DFT results

WMoO$_{6}$ (space group No. 51) | GGA-PBE | cell volume per atom: 14.4 Å³/atom
MgCd$_{2}$ZnO$_{4}$ (space group No. 6), +2% [001] uniaxial strain | MACE-MPA-0 (machine-learned potential) | cell volume per atom: 14.4 Å³/atom
zinc-blende BP (space group F-43m) | GW (G₀W₀@LDA) | theoretical minimum direct band gap: 4.315 eV; vs experiment: BP (F-43m): smallest direct gap = 4.25 eV (film, photo- and electroreflectance)
TaWMoAs3 (space group P3m1) | PET-OMAD-S (machine-learned potential) | elastic stiffness constant C$_{44}$: 155.6 GPa | Voigt-Reuss-Hill Poisson ratio ν$_{VRH}$: 0.279 | polycrystalline longitudinal sound velocity: 5.239 km/s | transverse wave speed c$_{T}$ in a polycrystalline solid: 2.901 km/s | Θ$_{D}$ (elastic): 380.3 K
InGaAlAs$_{3}$ (space group No. 156) | BLYP | theoretical band-gap energy: 0.00 eV
IrNi$_{3}$Si$_{4}$ (space group No. 6), under biaxial strain of -2% in the (100) plane | GGA-PBE | largest Ir–ligand distance in the first coordination shell: 2.787 Å | strain perpendicular to the (100) plane: 2.061 %
WMoTe$_{4}$, two-dimensional structure | GGA-PBE | conduction band minimum below the vacuum level: 3.74 eV
palladium ditelluride (space group No. 205) | MACE-MPA-0 (machine-learned potential) | polycrystalline longitudinal sound velocity: 3.307 km/s | transverse wave speed c$_{T}$ in a polycrystalline solid: 1.685 km/s | Θ$_{D}$ (elastic): 192.1 K; vs experiment: PdTe2 (trigonal CdI2 type, P-3m1): Debye temperature = 202 K (single crystal, calorimetric, thermal relaxation calorimetry)
Li4TeSeO8 (space group Amm2), -3% biaxial strain in the (001) plane | MACE-MPA-0+D3(BJ) (machine-learned potential) | E$_{strain}$: 6.705 meV atom⁻¹ | avg. in-plane stress (+ = tension): -3.356 GPa
InGaAsSb (space group R3m) | GGA-PBE | density ρ: 5.285 g/cm^3 | mean nearest-neighbour distance: 2.651 Å | lattice constant a: 4.381 Å | c: 21.62 Å | average distance from the Ga site to its 4 nearest neighbors: 2.642 Å
TiP (space group Fm-3m), started as C2/m | LDA (VWN) | theoretical band-gap energy: 0.00 eV
Rb$_{4}$AgInH$_{8}$ (space group No. 65) | GGA-PBE | density ρ: 2.844 g/cm^3 | mean nearest-neighbour distance: 2.149 Å | lattice constant a: 8.367 Å | b lattice parameter: 8.504 Å | c: 9.397 Å | average distance from the Rb site to its 8 nearest neighbors: 3.103 Å
ZrTaPd$_{2}$Si$_{4}$ (space group No. 6) | GGA-PBEsol | density ρ: 7.959 g/cm^3 | mean nearest-neighbour distance: 2.510 Å | lattice constant a: 4.841 Å | b lattice parameter: 3.643 Å | c: 7.068 Å | conventional unit-cell parameter β: 91.20 degrees
double perovskite La2CrFeO6 (space group R-3), +3% uniaxial strain along [1-100], other dimensions held | GGA-PBEsol | magnetic moment per atom: 0.20 μ_B/atom
MnFe2Pt9 (space group P4/mmm), on the lattice of MnFe2Ni9 | GGA-PBE | density of states within about 0.4 eV of the Fermi energy: 0.954 states/eV per atom | spin polarization near E$_{F}$: -12.65 % | highest spin moment of any atom: 3.113 μ_B
CuInBi (space group No. 107) | rev-vdW-DF2 | formation energy from the elements: 0.16 eV per atom
Sn$_{2}$HfZrO$_{6}$ (space group No. 123) | LAK (remark: doubtful) | harmonic average of the effective mass of holes over crystal directions: 0.457 m₀
HgAs2O6 (space group P-31m) | r²SCAN+rVV10 | theoretical minimum direct band gap: 2.198 eV
Sc3In2Al3N8 (space group Cm) | B3LYP | theoretical minimum direct band gap: 3.523 eV
anhydrous lithium hydroxide (space group No. 129), under biaxial strain of -1% in the (001) plane | r²SCAN+D4 | cell volume per atom: 8.4 Å³/atom; vs experiment: unstrained LiOH (P4/nmm): volume = 9.08 Å³/atom (diffraction)
Zr3Ta5C8 (space group R-3m), +1.6% uniaxial strain along [0001] | rSCAN | density of states within about 0.4 eV of the Fermi energy: 0.267 states/eV per atom
Pb$_{4}$SnSe$_{5}$ (space group No. 139), -1.6% [001] uniaxial strain | PET-OMAD-S (machine-learned potential) | E$_{strain}$: 2.991 meV atom⁻¹ | applied uniaxial stress (σ > 0 for tension): -2.199 GPa
B2 TaRu (space group Pm-3m) | PET-OMAD-S (machine-learned potential) | ΔE (vs. P4/mmm phase): 10.11 meV atom⁻¹
alpha-germanium(II) telluride (space group No. 160), under biaxial strain of +2.25% in the (0001) plane | GGA-PBE | theoretical minimum direct band gap: 0.743 eV
AlBP$_{2}$ (space group No. 115) | r²SCAN | cell volume per atom: 15.9 Å³/atom
TiIr$_{2}$NiSi$_{4}$ (space group No. 6) | SevenNet-l3i5 (machine-learned potential) (remark: doubtful: it relaxed to a cell whose proportions differ from the given one's by over 8%) | wavenumber of the lowest-lying optical phonon at the Brillouin zone centre (negative if imaginary): 96.28 cm-1
Mg2CdZnO4 (space group C2/m) | MACE-MPA-0 (machine-learned potential) | formation energy from the elements: -2.02 eV per atom
hcp La (space group P63/mmc) | r²SCAN | density of states within about 0.2 eV of the Fermi energy: 1.816 states/eV per atom | average electron speed at the Fermi level: 3.125 10⁵ m/s
PtPd$_{3}$Ge$_{2}$Si$_{2}$ (space group No. 6), pressurized to 4 GPa | GGA-PBEsol | density of states within about 0.2 eV of the Fermi energy: 0.234 states/eV per atom
Be$_{3}$CdO$_{4}$ (space group No. 121) | PBE+D3(BJ) | cell volume per atom: 8.8 Å³/atom
Sc$_{2}$InHf$_{2}$N$_{5}$ (space group No. 166), pressurized to 12 GPa | r²SCAN | theoretical band-gap energy: 0.00 eV
2H-copper indium oxide (space group No. 194) | HSE | theoretical band-gap energy: 1.53 eV